DFT results

formula, space group, system, theory, remark, bulk modulus [GPa], experiment
NbMo2, I4/mmm, -, SevenNet-0 (machine-learned potential), -, 223, -
cubic Ge7C, P-43m, -, GFN1-xTB (tight binding), -, 84, -
YAlN2, P4/mmm, at 3 GPa, LDA, -, 209, -
monoclinic Al10P8SbAs, Pm, -, PET-MAD-S 1.6+D3(BJ) (machine-learned potential), -, 76, -
delta-niobium nitride, -, on the lattice of ZrN, vdW-DF-cx, -, 196, NbN (Fm-3m): bulk modulus 319 GPa (on a polycrystal)
Hg3ZnSeTe3, R3m, -, PET-MAD-S 1.6 (machine-learned potential), -, 42, -
rhombohedral Pt-Rh-Co compound PtRhCo2, R-3m, -, MACE-MPA-0 (machine-learned potential), -, 228, -
KYS2, R-3m, -, PBE, -, 43, -
orthorhombic Co-Pt-Cu compound CoPt2Cu, Pmmm, -, EAM (force field), -, 215, -
HgMg7Te8, Pm, -, SevenNet-0 (machine-learned potential), -, 36, -
hexagonal tungsten molybdenum nitride WMo7N8, P-6m2, -, PBEsol, -, 384, -
Ca3SiS, Imma, -, PET-OMAD-S+D3(BJ) (machine-learned potential), -, 46, -
trigonal Ag-Ni-Sn compound AgNiSn2, P-3m1, -, PET-OMat-S (machine-learned potential), -, 71, -
rhombohedral sodium silver tantalum oxide NaAgTa2O6, R3, -, MACE-MPA-0 (machine-learned potential), -, 136, -
monoclinic magnesium mercury zinc sulfide Mg2HgZnS4, Cm, -, PBEsol, -, 62, -
S, P3121, -, SevenNet-0 (machine-learned potential), doubtful: it relaxed to a cell whose proportions differ from the given one's by over 8%, 3, "S (orthorhombic, Fddd): bulk modulus 7.7 GPa"